Calculated properties

| crystal | space group | system | functional | remark | V/N [Å³ per atom] | measured |
|---|---|---|---|---|---|---|
| Bi2PtCs2 | Cmcm | - | GGA-PBEsol | - | 40 | - |
| Cs2Cu2Cd2Se3S | Cm | +1.5% uniaxial strain along [100] | GGA-PBEsol | - | 28 | - |
| Al12W2NbTi | Pmmm | +1.5% uniaxial strain along [100] | r²SCAN | - | 15 | - |
| C13H10N4Te5 | C2 | -0.75% biaxial strain in the (010) plane | rVV10 | - | 15 | - |
| potassium tantalum oxide (KTaO3) | Pm-3m | started as Pm-3m | SevenNet-0+D3(BJ) (machine-learned potential) | - | 13 | volume 12.69 Å³/atom (298 K, diffraction) |
| Ag2Au5Fe | I4/mmm | - | SevenNet-0 (machine-learned potential) | - | 17 | - |
| SnInSb | F-43m | - | HSE | - | 31 | - |
| Pb3NiBa | I4mm | - | r²SCAN | - | 28 | - |
| MnNF | Pmn2_1 | at 2 GPa | r²SCAN | - | 10 | - |
| Cu3IrSc4 | P4/mmm | - | r²SCAN | - | 17 | - |
| ScAgSe2 | P3m1 | - | MACE-MPA-0 (machine-learned potential) | - | 24 | - |
| CuCo3TiTa | R3m | +2.4% uniaxial strain along [0001] | MACE-MPA-0 (machine-learned potential) | - | 13 | - |
| NpI3 | P63/m | - | PET-OMat-S+D3(BJ) (machine-learned potential) | not the ground state | 36 | - |
| HfZrMo4O16 | C2 | at 10 GPa | GGA-PBEsol | - | 12 | - |
| YCd2SrTe4 | P2/m | - | MACE-MPA-0 (machine-learned potential) | - | 33 | - |
| VReFe4 | F-43m | +2% biaxial strain in the (001) plane | vdW-DF2 | doubtful | 13 | - |
| CdCuPdLa | R3m | - | PET-OMat-S (machine-learned potential) | - | 22 | - |
| CoTa2 | I4/mcm | -0.8% uniaxial strain along [001] | PET-OMAD-S (machine-learned potential) | - | 15 | unstrained CoTa2 (I4/mcm): volume 15.49 Å³/atom (diffraction) |
| MoZr2Sb | P4/mmm | - | GGA-PBEsol | - | 20 | - |
| TaCrW2C3 | R3m | at 12 GPa | PET-MAD-S 1.6 (machine-learned potential) | - | 11 | - |
| ZrTaSTe3 | P3m1 | - | rev-vdW-DF2 | - | 27 | - |
| Co5Ga6 | Immm | +1% uniaxial strain along [100] | GGA-PBEsol | - | 12 | - |
| Al3PtTi2 | P6_3/mmc | +1% biaxial strain in the (0001) plane | MACE-MPA-0 (machine-learned potential) | - | 16 | - |
| Co3Re | P6_3/mmc | - | MS1 | doubtful | 11 | - |